Calculated properties

We ran PBE+D3(BJ) on orthorhombic Mo3SnS8 [Pmm2, #25] (ε_biax = +1.2% in the (010) plane) and found that its cell volume per atom is 19 Å^3/atom. We ran optB86b-vdW on body-centered cubic sodium and found that its density of states within about 0.2 eV of the Fermi energy is 0.458 states/eV per atom, its average Fermi velocity is 10.71 10⁵ m/s, its arithmetic mean of the Voigt and Reuss shear moduli is 2.69 GPa, its E_VRH is 7.22 GPa, its elastic modulus C11 is 8.52 GPa and its elastic modulus C12 is 7.18 GPa. Measurements on it find a shear modulus of 2.1 GPa (Voigt-Reuss-Hill average of measured elastic constants), a Young's modulus of 6.8 GPa (bcc, 298 K), a C11 of 7.3 GPa (300 K) and a C12 of 6.25 GPa (single crystal, 298 K). When ScAlN2 [R-3m] (+1% biaxial strain in the (0001) plane) is calculated with DFT-LDA, the a is 3.032 Å, the lattice parameter c is 29.24 Å, the ρ is 4.278 g cm⁻³, the mean NN distance is 2.118 Å, the minimum distance from N to its nearest neighbors is 2.074 Å and the longest center-to-vertex distance in the N coordination polyhedron is 2.184 Å. We ran DFT-LDA on WC-type vanadium nitride (+3% [1-100] uniaxial strain) and found that its density of states within about 0.2 eV of the Fermi energy is 0.172 states/eV per atom, its strain-induced change in total energy is 13.65 meV atom⁻¹ and its uniaxial stress (tension positive) is 17.62 GPa. When cubic ordered Sc0.75Al0.25N [Pm-3m, #221] is calculated with r2SCAN+rVV10 (remark: doubtful: it includes the strain energy of another functional's geometry), the enthalpy of formation is -2.0 eV/atom. We ran r2SCAN meta-GGA on MgO [F-43m] (on the lattice of ZnO) and found that its arithmetic mean of the Voigt and Reuss shear moduli is 51.52 GPa, its E_VRH is 136.3 GPa, its elastic modulus C11 is 157.9 GPa, its elastic modulus C12 is 112.8 GPa and its elastic modulus C44 is 88.70 GPa. Experiment gives unstrained MgO (Fm-3m) a shear modulus of 130.8 GPa. Experiment gives unstrained MgO (phase not stated) a Young's modulus of 316 GPa (ceramic, 298 K, dense, single-phase). When tetragonal PbCaZr2O6 [P4/mmm, #123] is calculated with LAK (remark: doubtful), the average electron effective mass is 0.72 m_e. When trigonal NbWS3Se [P3m1, #156] (+2.4% biaxial strain parallel to (0001), zero out-of-plane strain) is calculated with PBE+D3(BJ), the theoretical Eg is 0.0 eV. When hexagonal TiMoTe4 [P-6m2, #187] is calculated with r2SCAN+rVV10, the density of states within about 0.2 eV of the Fermi energy is 0.232 states/eV per atom. When monoclinic WZrTe4 [P2_1/m, #11] is calculated with optB88-vdW, the density of states within about 0.4 eV of the Fermi energy is 0.379 states/eV per atom. When SnSi4C5 [Imm2] is calculated with PET-OMAD-S (machine-learned potential), the arithmetic mean of the Voigt and Reuss shear moduli is 142.5 GPa and the E_VRH is 343.1 GPa. When WMo3S8 [Pmm2] (+1% biaxial strain in the (010) plane) is calculated with PBE+D3(BJ), the longest center-to-vertex distance in the W coordination polyhedron is 2.411 Å and the out-of-plane strain ε⊥ for the (010) orientation is -0.337 %. When Sr2TiNbO6 [P4/mmm] (+0.5% biaxial strain in the (001) plane) is calculated with DFT (PBEsol), the out-of-plane strain ε⊥ for the (001) orientation is -0.260 %. We ran DFT (PBEsol) on 6H-zinc sulfide and found that its a is 3.787 Å, its lattice parameter c is 18.59 Å, its ρ is 4.205 g cm⁻³, its mean NN distance is 2.320 Å, its minimum distance from Zn to its nearest neighbors is 2.319 Å and its longest center-to-vertex distance in the Zn coordination polyhedron is 2.325 Å. Measurements on it find a = 3.82, c = 18.72 Å (6H) and a density of 4.099 g/cm³ (6H). When monoclinic Nb2VN3 [C2/m, #12] (ε_biax = +1% in the (001) plane) is calculated with r2SCAN meta-GGA, the density of states within about 0.4 eV of the Fermi energy is 0.262 states/eV per atom, the strain-induced change in total energy is 3.833 meV atom⁻¹ and the average in-plane normal stress (+ tensile, − compressive) is 6.383 GPa. When orthorhombic nickel germanide (-0.8% [100] uniaxial strain) is calculated with r2SCAN meta-GGA, the theoretical Eg is 0.0 eV. When orthorhombic ordered Ga0.5Al0.5Sb0.25P0.25As0.5 [Aem2, #39] is calculated with r2SCAN meta-GGA, the ρ is 4.357 g cm⁻³, the mean NN distance is 2.448 Å, the a is 8.121 Å, the b is 8.124 Å and the lattice parameter c is 11.46 Å. We ran DFT (PBE) on orthorhombic SnO2 (tin dioxide) [Pna2_1, #33] and found that its cell volume per atom is 21 Å^3/atom. In experiments on SnO2 (P42/mnm), the volume is 11.91 Å³/atom (diffraction). When B2 YZn is calculated with DFT (PBEsol), the a is 3.521 Å, the ρ is 5.867 g cm⁻³ and the mean NN distance is 3.050 Å. Measurements on YZn (Pm-3m) find a = 3.577 Å. When rhombohedral GaAlO3 [R-3, #148] is calculated with DFT-LDA (remark: doubtful: it includes the strain energy of another functional's geometry), the energy difference ΔE with respect to the R32 ordered configuration is -8.917 meV atom⁻¹. When tetragonal ordered Ba0.5Ca0.5TiO3 [P4/mmm, #123] (-1% [110] uniaxial strain) is calculated with r2SCAN meta-GGA, the average transverse strain is 0.240 %. We ran PBE+D3 on trigonal B2AlP2As [P3m1, #156] (+2.4% [0001] uniaxial strain) and found that its cell volume per atom is 15 Å^3/atom. When an atomically thin sheet of HfSnS4 is calculated with WC, the theoretical Eg is 0.3 eV. When an atomically thin sheet of MnBiSbTe4 (+2.4% in-plane biaxial strain) is calculated with HSE06 hybrid DFT, the theoretical Eg is 0.9 eV. We ran r2SCAN meta-GGA on tetragonal ordered MgS0.5Te0.5 [P4/mmm, #123] and found that its ρ is 3.903 g cm⁻³, its mean NN distance is 2.793 Å, its a is 3.983 Å, its lattice parameter c is 5.586 Å and its average distance from the Mg site to its 6 nearest neighbors is 2.808 Å. When orthorhombic Cs2S3 (dicesium trisulfide) [Cmc2_1, #36] is calculated with r2SCAN+rVV10, the theoretical Eg is 1.6 eV. We ran PET-MAD-S 1.6 (machine-learned potential) on cubic LaAlO3 [Pm-3m] (-0.75% biaxial strain in the (001) plane) and found that its cell volume per atom is 11 Å^3/atom. Measurements on unstrained LaAlO3 (Pm-3m) find a volume of 11.08 Å³/atom (diffraction). When tetragonal ScNbO4 (scandium niobate) [P-4m2, #115] is calculated with DFT (PBE), the hole effective mass (harmonic mean over directions) is 1.291 m_e. We ran PET-MAD-S 1.6 (machine-learned potential) on tetragonal La2Ag4MgTl [P4/mmm, #123] and found that its cell volume per atom is 24 Å^3/atom. We ran DFT (PBEsol) on wurtzite boron nitride (+2% [11-20] uniaxial strain) and found that its strain-induced change in total energy is 6.380 meV atom⁻¹ and its uniaxial stress (tension positive) is 17.48 GPa. When ScInN2 [R-3m] (-2.4% biaxial strain in the (0001) plane) is calculated with DFT (PBE), the cell volume per atom is 12 Å^3/atom. When Si5CGe4 [Imm2] (+1.5% biaxial strain in the (001) plane, other dimensions held) is calculated with r2SCAN+rVV10, the strain-induced change in total energy is 5.871 meV atom⁻¹ and the average in-plane normal stress (+ tensile, − compressive) is 3.279 GPa.